With HSE06, we obtain for BaMgSi (#194) a calculated E_gap of 0.28 eV.
With HSE06, we obtain for Mg4TlAs3 (#123) a calculated E_gap of 0.80 eV.
With r²SCAN+U+rVV10, we obtain for TiV2I6 (#164) a volume per atom of 33.1 Å³/atom.
Calculations on Rb2AgAsSe4 (#70) with PBE yield a ΔHf of -0.59 eV/atom.
With r2SCAN, we obtain for TiTcAl2 (#225) a crystal density of 5.62 g cm⁻³, a cohesive energy (E_coh) of 4.90 eV/atom and a density of states at the Fermi level of 0.53 per eV per atom.
Calculations on TaO2Cl2 (#2) with r²SCAN+rVV10 yield a crystal density of 4.69 g cm⁻³ and a cohesive energy (E_coh) of 5.50 eV/atom.
Calculations on rock-salt ScN with r²SCAN+rVV10 yield a calculated E_gap of 0.30 eV. Experiment gives ScN (Fm-3m) a band gap of 0.9 eV.
Calculations on hexagonal perovskite Ba5Nb4O15 with r2SCAN yield a net magnetic moment μ of 0.00 μB/atom.
Calculations on K2Pd3S4 (#70) with r2SCAN yield a volume per atom of 23.5 Å³/atom.
With r²SCAN+U, we obtain for Co6OF11 (#38) a crystal density of 4.66 g cm⁻³ and an E_hull (compound itself excluded from the hull) of 23 meV/atom.
Calculations on ZrIn3 (I4/mmm) with PBE yield a ΔHf of -0.23 eV/atom.
Calculations on S8O (#2) with r²SCAN+D4 yield a volume per atom of 24.2 Å³/atom. Experimentally, S8O (Pca21) has a volume of 23.66 Å³/atom (diffraction).
With LDA, we obtain for KO3 (#140) (compare: mixture) a LDA-calculated energy gap of 0.80 eV.
With HSEsol, we obtain for CsNaPdAs2 (#63) a net magnetic moment μ of 0.00 μB/atom.
With r2SCAN, we obtain for Gd2OsIn8 (P4/mmm) a bulk elastic modulus of 72 GPa.
Calculations on ordered CsGa0.5Al0.5H2 (#26) with HSE06 yield a calculated direct band gap of 1.51 eV.
With r2SCAN, we obtain for EuHfS3 (#62) a ΔHf of -2.09 eV/atom.
With HSE06, we obtain for Tl2PdBr5Cl (I4) a calculated direct band gap of 1.29 eV.
With PBE, we obtain for V3SiB4 (#47) a volume per atom of 9.0 Å³/atom.
With r2SCAN, we obtain for LiCrSe2 (#166) a ΔHf of -1.10 eV/atom.
With r²SCAN+rVV10, we obtain for TiPdAs (#189) a volume per atom of 15.7 Å³/atom.
Calculations on Sc2Ir5B3 (#127) with r2SCAN yield a volume per atom of 12.4 Å³/atom.
With r2SCAN, we obtain for LiMn2CuP2 (P4222) a largest altermagnetic band splitting of 0.46 eV, an average altermagnetic spin splitting of 0.119 eV and a stabilization energy of the best altermagnetic state over the best non-altermagnetic state of 25.0 meV per magnetic atom.
With r²SCAN+rVV10, we obtain for ordered Cs0.5Li0.5Cl (#115) a ΔHf of -2.21 eV/atom.
With DD-r²SCANH with spin-orbit coupling, we obtain for NaBaAs (#62) a DD-r2SCANH minimum direct gap minus fundamental gap of 0.00 eV.
With r2SCAN, we obtain for Cu2MnSiSe4 (Pmn21) a crystal density of 5.03 g cm⁻³, an E_hull (compound itself excluded from the hull) of 3 meV/atom and a cohesive energy (E_coh) of 3.74 eV/atom.
With r²SCAN+rVV10, we obtain for FeI2F (#131) a crystal density of 5.11 g cm⁻³, an E_hull (compound itself excluded from the hull) of 33 meV/atom and a cohesive energy (E_coh) of 3.22 eV/atom.
With r²SCAN+U, we obtain for CoO2 (#63) a ΔHf of -0.67 eV/atom.
Calculations on KFe2Cr2Se5 (R3m) with r2SCAN yield a ΔHf of -0.68 eV/atom.
Calculations on Mg16NbAl12 (#217) with r2SCAN yield a crystal density of 2.41 g cm⁻³, an E_hull (compound itself excluded from the hull) of 68 meV/atom, a cohesive energy (E_coh) of 2.67 eV/atom and a density of states at the Fermi level of 0.54 per eV per atom.
Calculations on CoBC4N4 (#15) with r2SCAN yield a static dielectric constant of 18.4.
Calculations on TlBiO2I (#123) with r²SCAN+rVV10 yield a net magnetic moment μ of 0.00 μB/atom.